We ran DFT-PBEsol on Hf2IrNi (P4/mmm) and found that its enthalpy of formation is -0.67 eV/atom.
We ran DFT (LDA) on Hg6 Se1 Te5 (P3m1, no. 156) and found that its average volume per atom is 32.9 Å³/atom.
We ran DFT-PBEsol on ordered LiTa₀.₅Nb₀.₅O₃ (C2/m, no. 12) (uniaxial strain ∥ [100]: -1.2%) and found that its hole conductivity effective mass (directional harmonic mean) is 1.440 m_e, its ΔE vs. the undeformed cell is 1.111 meV per atom and its axial stress under uniaxial loading (tensile positive) is -2.117 GPa.
When Au2ZnGeS4 (I-42m) is calculated with PBE0, the calculated band gap is 1.28 eV.
When ordered Si₂.₅Ge₀.₅C₂ (Cm, no. 8) is calculated with PET-OMat-S (machine-learned potential), the softest optical mode frequency at q = 0 (negative if unstable) is 160.5 cm-1.
When Mg1 S1 (P6₃mc, no. 186) is calculated with DFT-PBEsol, the average volume per atom is 22.6 Å³/atom. As measured, Mg1 S1 (Fm-3m) has a volume of 17.61 Å³/atom (diffraction).
When tetragonal perovskite PbTiO₃ (under biaxial strain of -3.6% in the (110) plane) is calculated with DFT-HSE06, the calculated min. direct gap is 3.819 eV.
When ordered PdGe₀.₅Si₀.₅ (P4/mmm, no. 123) is calculated with DFT-PBE (remark: doubtful: it includes the strain energy of another functional's geometry), the enthalpy of formation is -0.27 eV/atom.
We ran DFT-PBE on Cs2BaTiS4 (P-3m1) and found that its density of states within about 0.2 eV of the Fermi energy is 0.794 states/eV per atom, its spin polarization near the Fermi level is 35.75 % and its largest single-site spin moment (m_max) is 0.624 μ_B.
We ran MACE-MPA-0 (machine-learned potential) on Ag1 Co1 Cu2 (P6/mmm, no. 191) and found that its enthalpy of formation is 0.54 eV/atom.
When Mg1 Na6 O4 (P6₃mc, no. 186) is calculated with DFT-PBE, the enthalpy of formation is -1.46 eV/atom.
When Al1 Ga4 N6 Y1 (Cm, no. 8) is calculated with SevenNet-l3i5 (machine-learned potential) (remark: without LO-TO splitting), the highest Γ-point phonon frequency is 666 cm-1.